First-principles data

We ran hybrid DFT (HSE06) on monoclinic CaIn2S3O (Cm) and found that its volume is 21 Å^3/atom.
When hexagonal Sc2PBi (P63/mmc) is calculated with HISS, the volume is 23 Å^3/atom.
We ran rev-vdW-DF2 on hexagonal WC (P-6m2) (+0.8% uniaxial strain along [0001]) and found that its volume is 10 Å^3/atom. When unstrained WC (P-6m2) is measured, the volume is 10.38 Å³/atom (300 K, diffraction).
We ran HSEsol+SOC on monoclinic ZrReSn2S8 (C2/m) and found that its volume is 22 Å^3/atom.
We ran hybrid DFT (HSE06) on tetragonal InSn (P4/mmm) (external pressure of 3 GPa) and found that its volume is 26 Å^3/atom.
We ran DFT (PBEsol) on fluorite-type CrO2 and found that its volume is 8 Å^3/atom. Experimentally, CrO2 (P42/mnm) has a volume of 9.50 Å³/atom (diffraction).
When cubic CsInH4 (F-43m) is calculated with SCAN+rVV10, the volume is 22 Å^3/atom.
We ran DFT (PBEsol) on orthorhombic ordered Si3Sn0.5Ge1.5C (Fmm2) and found that its volume is 18 Å^3/atom.
We ran HSEsol on orthorhombic W2VB4 (Immm) and found that its volume is 9 Å^3/atom.
We ran DFT (r2SCAN) on ScRhGa (P-6m2) and found that its volume is 17 Å^3/atom.
When ThNBr (P4/nmm) (-1% biaxial strain in the (001) plane) is calculated with r²SCAN+D3(BJ), the volume is 21 Å^3/atom.
When orthorhombic Ba2ZnSi (Amm2) is calculated with DFT (r2SCAN), the volume is 34 Å^3/atom.
When orthorhombic NbCoMo4 (Cmm2) is calculated with hybrid DFT (HSE06) (remark: doubtful: a missing or small moment may come from starting with too little spin, or none), the volume is 15 Å^3/atom.
When tetragonal NaCa2SbO (P4/mmm) is calculated with mBEEF, the volume is 22 Å^3/atom.
When trigonal ordered Cd0.5Zn0.5S (P3m1) (+1% equibiaxial strain in (0001)) is calculated with DFT (r2SCAN), the volume is 23 Å^3/atom.
When tetragonal ScZr2MgN (P4/mmm) (+2.4% equibiaxial strain in (001)) is calculated with DFT (LDA), the volume is 18 Å^3/atom.